Computed values

Q: What does r²SCAN+U give for SrTi3O4 in No. 4?
A: The formation enthalpy is -2.69 eV atom⁻¹.

Q: What does r²SCAN+rVV10 give for Y7O7Te2Cl2F in No. 160?
A: The formation enthalpy is -3.46 eV atom⁻¹.

Q: What does r2SCAN give for Zr3VO in No. 221?
A: The formation enthalpy is -1.06 eV atom⁻¹.

Task: estimate the r²SCAN+U result for CuCrO4 in No. 15.
Answer: formation enthalpy -1.36 eV atom⁻¹

Q: What does r²SCANh give for BaCa2LaMnFeNb2O12 in No. 9?
A: The formation enthalpy is -2.99 eV atom⁻¹.

Task: estimate the r²SCAN+rVV10 result for Pb2Sb in No. 164 (no spin).
Answer: formation enthalpy 0.02 eV atom⁻¹

Q: What does r2SCAN give for Y2GeAs3 in No. 164?
A: The formation enthalpy is -0.97 eV atom⁻¹.

Q: What does r2SCAN give for Sc2FeRh4SiB2 in No. 127?
A: The formation enthalpy is -0.89 eV atom⁻¹.

Task: estimate the PBEsol result for Ti4Mn4N in R-3m.
Answer: formation enthalpy -0.63 eV atom⁻¹

Task: estimate the r2SCAN result for La2PdIrO6 in No. 12.
Answer: formation enthalpy -2.23 eV atom⁻¹

Q: What does r2SCAN give for MgHf2Ta2C2 in I4/mmm?
A: The formation enthalpy is -0.60 eV atom⁻¹.

Q: What does r2SCAN give for TiCrSi2 in No. 64?
A: The formation enthalpy is -0.49 eV atom⁻¹.

Q: What does r2SCAN give for NaCa3MgAlIr2O12 in I41/a?
A: The formation enthalpy is -2.20 eV atom⁻¹.

Q: What does HSE06 give for orthorhombic LaBO3?
A: The formation enthalpy is -3.22 eV atom⁻¹.

Q: What does r2SCAN give for ordered Hf0.5Zr1.5C in No. 44?
A: The formation enthalpy is -0.75 eV atom⁻¹.

Task: estimate the r2SCAN result for Ca2Si in No. 189.
Answer: formation enthalpy -0.50 eV atom⁻¹
In experiments on Ca2Si (Pnma), the formation enthalpy is -168 kJ/mol (powder, 298 K, Knudsen effusion mass spectrometry and microbalance).

Task: estimate the r2SCAN result for MoFeGe in No. 62.
Answer: formation enthalpy -0.02 eV atom⁻¹

Task: estimate the r2SCAN result for RuIrO3 in No. 2.
Answer: formation enthalpy -0.89 eV atom⁻¹

Q: What does r2SCAN give for RaAg2Au4 in No. 2?
A: The formation enthalpy is -0.35 eV atom⁻¹.

Q: What does r2SCAN give for Mn2TiO6 in Pc?
A: The formation enthalpy is -2.42 eV atom⁻¹.

Task: estimate the r²SCAN+rVV10 result for LiBa2BiO in No. 123.
Answer: formation enthalpy -1.68 eV atom⁻¹

Q: What does r²SCAN+U give for AgCuRhTiO4 in No. 6?
A: The formation enthalpy is -1.59 eV atom⁻¹.

Task: estimate the r²SCAN+U result for Co3Fe7SbO16 in No. 186.
Answer: formation enthalpy -1.59 eV atom⁻¹

Task: estimate the r2SCAN result for In in No. 63 (no spin).
Answer: formation enthalpy -0.01 eV atom⁻¹